Computed values

GFN1-xTB (tight binding) gives CGe3 [P-4m2] a shear modulus (Hill average) of 46.65 GPa, a Young's modulus (Hill average) of 120.4 GPa, an elastic constant C11 of 162.9 GPa, an elastic constant C12 of 57.74 GPa, an elastic constant C13 of 66.80 GPa and an elastic constant C33 of 152.0 GPa.

DFT-PBEsol predicts that Sc2Ru3Sn [Cmmm] has a lowest optical phonon at the zone centre (negative if imaginary) of 108.8 cm⁻¹, an electron-phonon coupling constant λ of 0.255 and an electrons' mean free path at 300 K of 10.28 nm.

rigid-ion Morse (force field) gives orthorhombic perovskite magnesium metagermanate (remark: without LO-TO splitting) a highest zone-center phonon frequency of 914 cm⁻¹. In the lab, MgGeO3 (R-3) shows a highest zone-centre phonon of 722 cm⁻¹ (powder, Raman and infrared spectroscopy).

TM predicts that L12 MnNi3 [Pm-3m] (-2% uniaxial strain along [001]) has a net magnetic moment of 1.28 μB per atom. As measured, unstrained MnNi3 (Cu3Au type, Pm-3m) has a saturation moment per atom of 1.1 μB (0 K, ordered).